Rb2PdPtO4 in Amm2, no. 38 by SevenNet-l3i5 (machine-learned potential) -> compression modulus 25 GPa
InGa5Te3Se3 in Cm, sheet, 1 layer by r2SCAN+D3(BJ) -> E_f -0.46 eV per atom
Rh5Si3 in Pbam, no. 55 by r2SCAN -> E_f -0.77 eV per atom
Y3CBi in P4/mbm, (100) surface, 3.4 Å film by v2-sregTM -> calculated energy band gap 0.00 eV
Ga8Te3Se5 in Pm, no. 6, Te_i×, pure-element reservoirs, 32-atom supercell by r2SCAN+D3(BJ) -> defect formation enthalpy ΔHf 1.99 eV
W2Mo2GeSi7 in Cm, no. 8 by rSCAN -> average DOS within approximately ±0.4 eV of the Fermi level 0.108 states/eV per atom
indium(III) arsenide, Re_In, doped with 6.25% rhenium by BEEF-vdW -> calculated highest occupied to lowest unoccupied eigenvalue gap 0.000 eV
TiNi2Al5 in I4/mmm, (100) surface, 5.9 Å film by r2SCAN -> average DOS within approximately ±0.2 eV of the Fermi level 0.421 states/eV per atom
UNiAs2 in P4/nmm, no. 129, As_i×, calculated in a cell of 32 atoms by PBEsol -> maximum host-atom displacement 0.890 Å
ullmannite-type IrSbS by PET-OMAD-S (machine-learned potential) -> V/N 18.2 A^3/atom [expt.: IrSbS (Pca21): volume = 18.23 Å³/atom (diffraction)]
IrNi7GeSi7 in Pm, no. 6 by PBEsol -> average DOS within approximately ±0.4 eV of the Fermi level 0.279 states/eV per atom
Mg2Au4AgZn in P4/mmm, no. 123, Ag_Au×, pure-element reservoirs, 32-atom supercell by PET-MAD-S 1.6 (machine-learned potential) -> defect formation enthalpy ΔHf 0.45 eV
NbVS6 in P-1, no. 2 by rev-vdW-DF2 -> V/N 18.2 A^3/atom
NiZnAs in F-43m by PBEsol -> average DOS within approximately ±0.4 eV of the Fermi level 0.417 states/eV per atom
(110)-oriented Ti3Co2 surface in P4/mmm, no. 123, 8.3 Å slab by PBEsol (remark: doubtful: two programs disagree under PBEsol) -> average DOS within approximately ±0.2 eV of the Fermi level 0.971 states/eV per atom, largest on-site spin moment 0.000 Bohr magnetons
La3Pt2Ge4 in C2/m, no. 12 by PET-MAD-S 1.6 (machine-learned potential) -> E_f -1.11 eV per atom